Simulation summary

Within a study of an altermagnet's splitting in HSE06 (with r2SCAN+U's k-mesh correction), monoclinic Fe(HF₂)F₂ in No. 9 (remark: from a coarse k-mesh) is found to have a mean altermagnetic splitting in HSE06 of 0.043 eV. Within DFT (r2SCAN), orthorhombic LaAsS in No. 62 is found to have a shear modulus of 48 GPa and a Young's modulus of 119 GPa. Within DFT (r2SCAN), AgSbTeO6 in P312 is found to have a density of 6.07 g/cm³, an energy above competing phases of -23 meV/atom and a cohesive energy of 3.82 eV/atom. Within DFT (r2SCAN), trigonal TlSbO₃ in No. 163 is found to have a density of 6.79 g/cm³, an energy above competing phases of -101 meV/atom and a cohesive energy of 4.03 eV/atom. rhombohedral LuMgRh₄Sn₂ in No. 166 was studied in DFT (r2SCAN), where its largest atomic moment equals 0.20 μB, its magnetisation equals 0.07 T, its size of the spin polarisation at Fermi level equals 35 % and its lead of parallel spins over the best other order equals 4 meV per magnetic atom. monoclinic BiSb₃O₈ in No. 5 was studied in hybrid DFT (HSE06), where its computed band gap equals 3.9 eV. Measurements on KMnP (P4/nmm) find an ordered moment of 3.96 μB (powder, for Mn, 12 K, neutron diffraction). tetragonal KMnP in No. 129 was studied in r2SCAN+rVV10, where its largest atomic moment equals 3.89 μB, its magnetisation equals 0.00 T and its lead of parallel spins over the best other order equals -472 meV per magnetic atom. Within hybrid DFT (HSE06), cubic potassium hexafluorotantalate (KTaF₆) in No. 216 is found to have a computed band gap of 8.7 eV. Mg2Fe2O5 in Cmcm was studied in r2SCAN+U, where its volume equals 10 Å³ per atom. Measurements on WSb2O6 (P-1) find a band gap of 2.42 eV (nanostructure, UV-vis absorption edge of a suspension). monoclinic WSb₂O₆ in No. 14 was studied in r2SCAN+D4, where its computed least direct gap equals 0.76 eV. Within DFT-PBE, hexagonal RbNbBr₃ in No. 194 is found to have a magnetic moment of 0.0 μB per atom. tetragonal TaNbSe in No. 129 was studied in optB86b-vdW, where its formation energy equals -0.5 eV per atom.